DFT (PBE) gives a (010)-oriented Cu2ClI surface in Pmc2_1, #26 (21.0 Å thick film) an EA of 3.96 eV. DFT (PBE) predicts that a (111) film of CoSi2 (about 9 Å thick, with Ti for the outermost Si) has a work function of 2.91 eV. DFT (PBEsol) predicts that a (11-20)-oriented SrRbCO3F surface in P-6m2, #187 (5.3 Å thick film) has a calculated Eg of 3.64 eV. DFT (PBEsol) gives a (100)-oriented Al2InP2As surface in Imm2, #44 (6.0 Å thick film) a nearest-neighbor distance averaged over all atoms of 2.394 Å, a film thickness t from the outermost nuclear positions of 4.718 Å and a shortest interatomic contact of 2.327 Å. HSE06@PBE gives a (010)-oriented SnGeO4 surface in Cmmm, #65 (9.8 Å thick film) an ionization potential of 8.51 eV. DFT (PBE) gives a (101)-oriented CdCaF4 surface in P4/mmm, #123 (12.7 Å thick film) an EA of 3.88 eV. DFT (r2SCAN) gives Vac_Si^0 (next to 1 Mo, 5 Si, 3 Ta and 1 W) in MoWTaSi6 in Fmm2, #42 (27-atom cell, μi = μi(pure element)) an E_f of 2.84 eV. DFT (PBEsol) predicts that Ga_In^0 in GaInSc2O6 in R3, #146 (40-atom cell, μi = μi(pure element)) has an E_f of -0.61 eV. revPBE+D3(BJ) gives a (0001)-oriented GaCu3 surface in P6_3/mmc, #194 (4.3 Å thick film) (remark: doubtful) an average DOS within approximately ±0.2 eV of the Fermi level of 0.276 states/eV per atom. DFT (PBE) gives Ba substituting for Cs in α-CsCl in Pm-3m (6.25% Ba) a lattice parameter a of 4.180 Å, a ⟨d⟩ from the doped site to its 8 NNs of 3.417 Å and a relative variation of the volume per atom of -1.491 %. r2SCAN+D3(BJ) gives Vac_O^0 (site 2 of 5) in H5As3O10 in P-1, #2 (supercell of 36 atoms) an average nearest-neighbor outward relaxation at the defect site of -0.951 Å and a largest host-atom relaxation distance of 0.969 Å. DFT (PBEsol) gives the (110) surface of thortveitite-type In2Ge2O7 in C2/m (10.5 Å film) a nearest-neighbor distance averaged over all atoms of 1.842 Å, a film thickness t from the outermost nuclear positions of 9.809 Å and a shortest interatomic contact of 1.764 Å. DFT-LDA predicts that a (100)-oriented Pb2SSe surface in P4/nmm, #129 (8.5 Å thick film) has an ionization potential of 4.80 eV. PBE+D3(BJ) predicts that Hf2SeS3 in Cm, #8 has a D_calc of 6.610 g cm⁻³, a nearest-neighbor distance averaged over all atoms of 2.558 Å, a lattice parameter a of 13.29 Å, a cell length b of 3.634 Å, a cell parameter along the c axis of 6.286 Å and a β angle of the conventional unit cell of 118.2 degrees. DFT (PBEsol) gives a (11-20)-oriented ZnHgMgS3 surface in P3m1, #156 (7.9 Å thick film) an EA of 4.20 eV. WC predicts that a (110)-oriented Cr3Te surface in Fm-3m, #225 (8.3 Å thick film) (remark: doubtful) has a work function of 3.87 eV. DFT (PBEsol) predicts that a (11-20)-oriented PbBaS2 surface in R-3m, #166 (4.3 Å thick film) has a surface energy per unit area of 0.35 J m-2. DFT (PBEsol) gives Si3Ge3N8 in C2, #5 a D_calc of 4.711 g cm⁻³, a nearest-neighbor distance averaged over all atoms of 1.763 Å, a lattice parameter a of 9.366 Å, a cell length b of 6.640 Å, a cell parameter along the c axis of 6.576 Å and a β angle of the conventional unit cell of 134.4 degrees. RPBE predicts that Al2Ga2NAs3 in Cm, #8 (remark: doubtful: it includes the strain energy of another functional's geometry) has a formation enthalpy of -0.42 eV/atom. DFT (PBEsol) gives GeSiCSn in P3m1, #156 a lattice parameter a of 3.703 Å, a cell parameter along the c axis of 6.172 Å, a D_calc of 5.243 g cm⁻³, a nearest-neighbor distance averaged over all atoms of 2.099 Å and a shortest interatomic contact of 1.905 Å. DFT (PBEsol) gives Al3YN4 in C2/m, #12 a calculated minimum direct energy gap of 2.145 eV. DFT (PBE) predicts that Ti_Al (site 3 of 4) in Al4BAs5 in Cm, #8 (1/12 substitution) (remark: doubtful: the moment doesn't fit the electron count, so bands are partly filled on this k-mesh) has a cell spin magnetic moment of 0.874 μ_B and a largest on-site spin moment of 0.694 μ_B. GFN1-xTB (tight binding) predicts that PbGe2Si3C6 in P31m, #157 has an aggregate shear-wave velocity VS of 4.343 km s⁻¹ and a Debye temperature from elastic constants of 620.0 K. DFT (r2SCAN) gives tetrataenite (FeNi) a net magnetization of 1.70 μB/atom. When Fe0.5Ni0.5 (alloy, Fm-3m) is measured, the saturation moment per atom is 1.69 μB (experimental value quoted from Swartzendruber et al.).